DFT-r2SCAN gives YMg2 Laves phase a volume of 26 Å³ per atom. Experimentally, it has a volume of 25.65 Å³/atom (diffraction). r2SCAN+D4 gives S1 Sb2 in P-3m1 a volume of 28 Å³ per atom. DFT-r2SCAN predicts that In5Se in C2/m has a volume of 28 Å³ per atom. DFT-r2SCAN gives Ba24 Cr1 O72 Te15 in P3m1 a volume of 15 Å³ per atom. r2SCAN+rVV10 predicts that Cu2 S2 Se1 Sn1 in Cmc21 has a volume of 21 Å³ per atom. DFT-r2SCAN gives Bi2 O6 Sr1 in P42/mnm (nonmagnetic calculation) a volume of 15 Å³ per atom. Experimentally, Bi2 O6 Sr1 (P-31m) has a volume of 15.77 Å³/atom (diffraction). r2SCAN+D4 gives HoTe3 in Cmcm a volume of 30 Å³ per atom. As measured, it has a volume of 29.07 Å³/atom (300 K, diffraction). DFT-HSE06 predicts that Mo1 O4 Sc1 in P-1 (nonmagnetic calculation) has a volume of 11 Å³ per atom. DFT-HSE06 gives Bi3 Cu4 O32 Sc1 W8 in P-1 a volume of 13 Å³ per atom. DFT-r2SCAN gives Al1 Co5 Sc12 in Immm a volume of 19 Å³ per atom. DFT-r2SCAN gives B1 Co1 Fe1 in Ima2 a volume of 9 Å³ per atom. r2SCAN+rVV10 predicts that La2SnTe in C2/c has a volume of 35 Å³ per atom. DFT-HSE06 gives lithium aluminum selenide (LiAlSe2) in Pna21 a volume of 23 Å³ per atom. DFT-r2SCAN gives Ir2 Pd3 in R-3m a volume of 15 Å³ per atom. DFT-r2SCAN gives Ge1 Pr2 Rh3 in R-3m a volume of 19 Å³ per atom. r2SCAN+rVV10 predicts that C2 O6 Sr1 Zn1 in R-3 has a volume of 11 Å³ per atom.